orthorhombic W5Mo (Cmmm), (010) face, 8.9 Å thin film by DFT-PBEsol → work function φ 4.90 eV
MgCd3Zn4O8 (P3m1), neutral O vacancy (next to 3 Cd and 1 Zn), 32-atom cell, from the pure elements by SevenNet-l3i5 (machine-learned potential) → formation enthalpy 2.38 eV
orthorhombic MgZrNi2In (Cmmm) by DFT-PBEsol → DOS within ~0.4 eV of EF 0.603 states/eV per atom
SrCaCu10 (P6/mmm), neutral Cu vacancy (site 1 of 3), 36-atom cell, from the pure elements by MACE-MPA-0 (machine-learned potential) → formation enthalpy 0.75 eV
monoclinic InGaSb2 (Cm), Al-for-Ga substitution (6-fold site), 1 of 8 replaced by DFT (LDA) → DOS within ~0.4 eV of EF 0.404 states/eV per atom
trigonal MgZnSSe (P3m1), (11-20) face, 6.0 Å thin film by DFT (r2SCAN) → VBM depth below vacuum 6.29 eV
WSe2, P-for-Se substitution in a sheet, 1 of 24 replaced by DFT-PBE (remark: doubtful: it includes the strain energy of another functional's geometry) → substitution energy 1.22 eV
trigonal Ga2TeSe (P-3m1) by PBE+D3(BJ) → volume 27.2 Å^3/atom
La3Y, (0001) film, about 9 Å thick, with Ca for the outermost La by DFT-PBEsol → DOS within ~0.2 eV of EF 1.488 states/eV per atom
cubic V6IrCo (Pm-3), Ni-for-Co substitution, 1 of 4 replaced by DFT-PBEsol → DOS within ~0.4 eV of EF 0.930 states/eV per atom
orthorhombic WMoC (Pna21) by MACE-MPA-0 (machine-learned potential) → formation enthalpy -0.11 eV atom⁻¹
tetragonal WMo3Ge4Si4 (P4mm), neutral vacant Si site (next to 4 Ge, 5 Mo and 1 Si), 24-atom host supercell by DFT-PBE → DOS within ~0.4 eV of EF 0.415 states/eV per atom
orthorhombic CoAuSi2 (Pmn21), (010) face, 5.5 Å thin film by DFT-PBE → work function φ 4.99 eV
triclinic HfNF (P-1), (001) face, 15.9 Å thin film by DFT-PBE → calculated minimum direct band gap 2.138 eV
vacancy-ordered double perovskite Cs2SnBr6 by MACE-MPA-0 (machine-learned potential) → volume 39.5 Å^3/atom
orthorhombic CaZrTe3 (Pnma) by DFT-PBEsol → ρ 5.736 g/cc, mean nearest-neighbor separation 2.913 angstrom, lattice parameter a 7.823 angstrom, lattice parameter b 10.64 angstrom, lattice constant c 7.154 angstrom, mean interatomic distance between zirconium and its 6 nearest neighbouring atoms 2.868 angstrom
orthorhombic Cs2SnBr2I4 (Imm2), (110) face, 13.7 Å thin film by DFT-PBE → mean nearest-neighbor separation 3.051 angstrom, film thickness (nucleus to nucleus) 10.32 angstrom, closest atom–atom distance 2.659 angstrom
monoclinic CoNiSi4 (C2/m) by DFT-PBEsol → volume 12.6 Å^3/atom
HfO2 (Pca21), (100) surface, 7.8 Å film by HSE06@PBE → calculated minimum direct band gap 5.945 eV [experimental value: bulk HfO2 (monoclinic, P21/c): smallest direct gap = 5.61 eV (powder, 300 K, diffuse reflectance)]
rhombohedral BiSbSe2Te (R3m) by SevenNet-0+D3(BJ) (machine-learned potential) → volume 28.9 Å^3/atom
monoclinic Pb5SeTe4 (C2/m), (100) face, 6.6 Å thin film by DFT-PBE → VBM depth below vacuum 4.56 eV
monoclinic ZnWO4 (P2/c), (001) face, 10.0 Å thin film by SevenNet-0 (machine-learned potential) → surface energy σ 0.92 J m⁻²
trigonal Pt2SSeTe2 (P3m1) by PET-OMat-S (machine-learned potential) → G_VRH 32.12 GPa, polycrystalline Young's modulus (Hill) 79.00 GPa, C11 146.7 GPa, C12 47.01 GPa, C13 26.68 GPa, C33 40.28 GPa
monoclinic HfSnS2Se2 (P2/m) by PBE+D3(BJ) → bulk elastic modulus 36 GPa
tetragonal Si2CGe (P-4m2), (100) face, 12.2 Å thin film by DFT-PBE → DOS within ~0.2 eV of EF 0.133 states/eV per atom
hexagonal Li3Sb, Pb-for-Li substitution (9-fold site), 1 of 18 replaced by WC → substitution energy 1.82 eV
InAlB2P4 (R3m), neutral Al vacancy, 32-atom cell by PW91 → DOS within ~0.4 eV of EF 0.209 states/eV per atom
tetragonal Ba2CaPbGe4O12 (I4/mmm) by MACE-MPA-0 (machine-learned potential) → G_VRH 94.43 GPa, polycrystalline Young's modulus (Hill) 236.2 GPa, maximum zone-centre vibrational frequency of the computational cell 690.6 1/cm, excess enthalpy over a mechanical mixture of P4/mmm BaCaGe2O6 and P4/mmm BaPbGe2O6 2.786 meV atom⁻¹
In3GaAlN5 (R3m), Pb substituting for Ga, 1 in 4 by PBE+D3 (remark: doubtful: the moment doesn't fit the electron count, so bands are partly filled on this k-mesh) → total magnetization of the cell 0.556 Bohr magnetons, max. atomic spin moment ms 0.118 Bohr magnetons
hexagonal LaCu2 (P6/mmm), (11-20) face, 6.4 Å thin film by DFT-PBE → DOS within ~0.2 eV of EF 0.915 states/eV per atom
trigonal CdZnSe2 (P3m1) by DFT (r2SCAN) → calculated band-gap energy 1.24 eV [experimental value: CdZnSe2 (alloy, F-43m): band gap = 2.1 eV (experimental value quoted from Adachi's 2009 compilation)]
Ta5NbN3 (Cm) by DFT (r2SCAN) → volume 13.3 Å^3/atom